Computed values

bismuth dioxide [P42/mnm, No. 136], external pressure of 2 GPa by MACE-MPA-0 (machine-learned potential) -> atomic volume 16 Å^3/atom; vs expt.: BiO2 (P21/m) at ambient pressure: volume = 23.80 Å³/atom (298 K, diffraction)
GeSiO4 [P63, No. 173] by rigid-ion Morse (force field) (remark: doubtful) -> atomic volume 19 Å^3/atom
LiPt2Sn [Fm-3m, No. 225] by optB88-vdW -> atomic volume 16 Å^3/atom
MgCdGeSiO6 [R3], -3% biaxial strain in the (0001) plane by PET-MAD-S 1.6 (machine-learned potential) -> atomic volume 10 Å^3/atom